Computed values

We ran DFT-PBEsol on the neutral Vac(Si) defect in CoNiSi4 (#123) (24-atom cell, from the pure elements) and found that its formation enthalpy is 2.45 eV.
We ran DFT-r2SCAN on the (110) surface of B2 MgY (Pm-3m) (16.1 Å film) and found that its D(E) averaged from about 0.2 eV below to about 0.2 eV above E_F is 1.246 states/eV per atom.
When the (0001) surface plane of corundum-type indium sesquioxide (12.3 Å film) is calculated with r2SCAN+rVV10 (remark: doubtful: it includes the strain energy of another functional's geometry), the γ_surf is 1.49 J m⁻².
Measurements on MgO2 (Pa-3) find an optical gap of 4.41 eV (nanostructure, UV-Vis absorption). We ran DFT-r2SCAN on the (11-20) surface plane of magnesium peroxide (#166) (7.9 Å film) and found that its computed lowest direct bandgap is 2.903 eV.
We ran SevenNet-0 (machine-learned potential) on BaTaSbO6 (#149) (remark: without LO-TO splitting) and found that its maximum zone-center phonon frequency (no LO-TO splitting) is 682 cm^-1.
When Sc3BiO6 (#146) is calculated with DFT-PBEsol, the mean atomic volume is 12.5 Å^3/atom.
We ran PBE+D3(BJ) on InGaSeTe (P3m1) and found that its mean atomic volume is 29.7 Å^3/atom.
When Se substituting for N (site 5 of 5) in HfZr3N4 (P-1) (1 in 16) is calculated with DFT-r2SCAN, the D(E) averaged from about 0.4 eV below to about 0.4 eV above E_F is 0.316 states/eV per atom.